First-principles data

crystal & symmetry & functional & remark & result & experiment \\
\hline
L21 GaNi$_2$Ti & - & HSE06+D3 & - & lattice constant a 5.744 Å & a = 5.88 Å (diffraction) \\
scheelite zirconium orthogermanate & - & PBEsol & - & lattice constant a 4.867 Å; lattice constant c 10.537 Å & a = 4.87, c = 10.57 Å (scheelite type) \\
zinc-blende beryllium telluride & - & HSEsol & - & lattice constant a 5.600 Å & a = 5.627 Å (zincblende) \\
Ba$_2$InTe$_5$Y & #36 & BEEF-vdW & - & lattice constant a 4.606 Å; lattice constant b 20.680 Å; lattice constant c 14.449 Å & a = 4.514, b = 20.087, c = 14.093 Å (153 K, diffraction, on the paper's own axes) \\
CaFe4Sb12 & Im-3 & MS2 & - & lattice constant a 9.125 Å & a = 9.159 Å (polycrystal, powder X-ray diffraction) \\
Bi$_4$GeTe$_7$ & #164 & r²SCAN+D3 & - & lattice constant a 4.359 Å; lattice constant c 24.439 Å & a = 4.351 Å (trigonal) \\
η-AuSn$_4$ & #68 & revPBE+D3 & - & lattice constant a 6.510 Å; lattice constant b 11.728 Å; lattice constant c 6.468 Å & a = 6.547, b = 11.757, c = 6.496 Å (X-ray diffraction, on the paper's own axes) \\
hexagonal lanthanum tribromide & #176 & vdW-DF-cx & - & lattice constant a 7.898 Å; lattice constant c 4.480 Å & a = 7.971, c = 4.522 Å \\
Mn$_4$Nb$_2$O$_9$ & #165 & PBE0 & - & lattice constant a 5.309 Å; lattice constant c 14.309 Å & a = 5.177, c = 14.168 Å (diffraction) \\
hauerite (manganese disulphide) & - & PBE+D3 & - & lattice constant a 5.463 Å & a = 6.101 Å (pyrite, 301 K, X-ray diffraction) \\
Cs2MgGe3Se8 & P212121 & BLYP & it relaxed far from the starting structure & lattice constant a 7.990 Å; lattice constant b 14.837 Å; lattice constant c 18.583 Å & a = 7.663, b = 12.724, c = 17.772 Å (293 K, diffraction, on the paper's own axes) \\
tetragonal KN3 & I4/mcm & r²SCAN+D3 & - & lattice constant a 6.066 Å; lattice constant c 6.920 Å & a = 6.073, c = 7.144 Å (tetragonal, single crystal, 298 K, single-crystal X-ray diffraction) \\
B20 PtAl & P213 & r²SCAN+D4 & - & lattice constant a 4.865 Å & a = 4.85 Å (cubic) \\
B2 RuTi & #221 & BLYP & - & lattice constant a 3.118 Å & a = 3.06 Å \\
ZnMn$_2$O$_4$ (zinc manganese oxide) & #141 & PBE & - & lattice constant a 5.732 Å; lattice constant c 9.456 Å & a = 8.087 Å (tetragonally distorted spinel, 298 K, face-centred pseudo-cubic cell) \\
CrF$_2$ (chromous fluoride) & #14 & BEEF-vdW & - & lattice constant a 3.663 Å; lattice constant b 4.798 Å; lattice constant c 5.605 Å; cell angle β 120.17 degrees & a = 3.513, b = 4.713, c = 5.565 Å (293 K, powder XRD, on the paper's own axes) \\
antifluorite dipotassium monoxide & - & rVV10 & - & lattice constant a 6.400 Å & a = 6.41 Å (C1) \\
Mn$_3$O$_4$ (manganomanganic oxide) & #141 & r2SCAN & - & lattice constant a 5.745 Å; lattice constant c 9.432 Å & a = 5.76, c = 9.44 Å (hausmannite) \\
N$_8$Si$_5$Sr$_2$ & #31 & r2SCAN & - & lattice constant a 5.697 Å; lattice constant b 6.830 Å; lattice constant c 9.310 Å & - \\
LuSi (lutetium monosilicide) & #63 & PBE & - & lattice constant a 4.151 Å; lattice constant b 10.274 Å; lattice constant c 3.758 Å & a = 4.15, c = 3.75 Å (on the paper's own axes) \\
tetragonal uranium disilicide & - & RPBE & - & lattice constant a 3.938 Å; lattice constant c 14.298 Å & a = 3.922, c = 14.154 Å (diffraction) \\
scheelite hafnium germanate & - & MS2 & - & lattice constant a 4.847 Å; lattice constant c 10.479 Å & a = 4.85, c = 10.5 Å (scheelite) \\
Sm4GaSbS9 & Aea2 & r²SCAN+D4 & - & lattice constant a 13.651 Å; lattice constant b 14.023 Å; lattice constant c 14.250 Å & a = 13.64, b = 13.983, c = 14.166 Å (293 K, diffraction, on the paper's own axes) \\
Co$_2$GaV & #225 & r2SCAN & - & lattice constant a 5.692 Å & a = 5.779 Å \\